DFT results

compound; space group; system; method; remark; result; observed
FeInO3; No. 221; -; SevenNet-0 (machine-learned potential); -; atomic volume 11.4 A^3/atom; FeInO3 (P63/mmc): volume = 11.67 Å³/atom (296 K, diffraction)
SnGeSi10; No. 8; -; PBE; -; "cell length a 20.56 Å; b-axis lattice constant 3.951 Å; c-axis lattice parameter 6.852 Å; calculated density 2.988 g/cm3; mean nearest-neighbour (NN) spacing 2.383 Å; β angle of the conventional unit cell 109.4 degrees"; -
Al2SiO5; C2/c; -; HSE06; -; calculated bandgap energy 8.01 eV; Al2SiO5 (Pnma): band gap = 9.1 eV (single crystal, XPS valence edge plus core-level electron energy loss onset)
hexagonal ZnSe; -; -; PBE; -; calculated bandgap energy 1.19 eV; band gap = 2.8 eV (wurtzite, 300 K, direct)
cubic perovskite HfSrO3; -; external pressure of 2 GPa; PBEsol; doubtful; hole effective mass (harmonic mean over directions) 1.234 m_e; -
ZrBaO3; No. 140; -; rigid-ion Morse (force field); doubtful: the result may have an error that comes from the set-up or the analysis; softest optical mode frequency at q = 0 (negative if unstable) 134.6 cm-1; -
Zr3Ge3N8; No. 174; -; PET-OMAD-S+D3(BJ) (machine-learned potential); -; atomic volume 14.3 A^3/atom; -
GaSc4YN6; No. 5; -; revPBE; doubtful: it includes the strain energy of another functional's geometry; formation energy from the elements -1.57 eV/atom; -
14H-SiC; P3m1; -2.4% biaxial strain in the (0001) plane; PBEsol; -; electron band mass 0.49 m_e; unstrained SiC (α, wurtzite, P63mc): electron mass = 0.6 m_e
AlBN2; -; ultrathin sheet; PBE0@PBE; -; calculated bandgap energy 5.33 eV; -
Zr2BiLiO6; No. 123; -; PET-OMAD-S (machine-learned potential); -; atomic volume 13.6 A^3/atom; -
Rh2EuAs2; No. 139; -; PBE; -; formation energy from the elements -0.82 eV/atom; -
AgEuAs; No. 194; -; PBE; -; maximum spin magnetic moment on a single atom 6.594 μ_B; -
CuCrTaO4; P4122; -; PBE+U; -; magnetic moment per atom 0.00 μB per atom; -
W2Ti; No. 69; -; LAK; -; calculated bandgap energy 0.00 eV; -
CuPt-ordered GaInSb2; -; -; LDA; without LO-TO splitting; highest optical phonon frequency at Γ 213 cm-1; -
SnHfSr2O6; No. 83; -; PBE; -; hole effective mass (harmonic mean over directions) 1.157 m_e; -
Zn3MgO4; No. 156; -; r2SCAN; -; hole effective mass (harmonic mean over directions) 0.900 m_e; -
Sn3CdO4; -; ultrathin sheet; HSE06@PBE; -; calculated bandgap energy 2.68 eV; -
Zr2BaCaO6; No. 99; -; PBE; doubtful; electron band mass 0.64 m_e; -
Pt3SSe5; No. 156; -; r2SCAN+rVV10; -; density of states within about 0.2 eV of the Fermi energy 0.171 states/eV per atom; -
MoW; No. 67; external pressure of 6 GPa; PBEsol; -; softest optical mode frequency at q = 0 (negative if unstable) 107.6 cm-1; -
pyrite-type PdS2; Pa-3; -; PET-OMAD-S (machine-learned potential); without LO-TO splitting; highest optical phonon frequency at Γ 426 cm-1; PdS2 (Pbca): highest zone-centre phonon = 482 cm⁻¹ (film, 10 nm, polarized Raman)
WNb3S7Se; P3m1; at 6 GPa; PBE+D3(BJ); -; change in cell volume -8.341 %; -
PbCdSe2; No. 166; -; PBEsol; -; "Hill shear modulus 24.77 GPa; aggregate Young's modulus Y (VRH) 65.64 GPa; single-crystal elastic constant C11 94.07 GPa; single-crystal elastic constant C12 45.72 GPa; single-crystal elastic constant C13 48.97 GPa"; -
SnHfO4; No. 65; [001] axis strained uniaxially by +0.5%; PBE; -; "E(ε) − E(0) 0.289 meV per atom; uniaxial stress σ (positive in tension) 1.616 GPa"; -
VLaNaO4; No. 107; -; LDA; -; "density of states within about 0.2 eV of the Fermi energy 0.501 states/eV per atom; spin polarisation of the electronic states near the Fermi level 83.65 %; maximum spin magnetic moment on a single atom 0.652 μ_B"; -
ScNa3F6; No. 225; -; SCAN; -; calculated bandgap energy 6.52 eV; -
Ti4SeS7; -; ultrathin sheet, +1.5% uniaxial strain along the shortest lattice vector, other dimensions fixed; PBEsol; doubtful: the cells may differ in a second way, such as a distortion that only some of them made, so their differences needn't come from the stated change; EA 5.67 eV; -
VHfCSi; No. 160; -; r2SCAN; -; formation energy from the elements -0.54 eV/atom; -
CuCaOTe; No. 47; -; PBE; -; "calculated density 4.433 g/cm3; mean nearest-neighbour (NN) spacing 2.396 Å; cell length a 3.985 Å; b-axis lattice constant 4.450 Å; c-axis lattice parameter 5.222 Å; avg. NN distance at the Te site (2 neighbors) 2.611 Å"; -
WTiO5; No. 6; external pressure of 2.5 GPa; PBEsol; -; "distance from tungsten to the furthest atom in its first coordination sphere 2.104 Å; change in cell volume -1.671 %"; -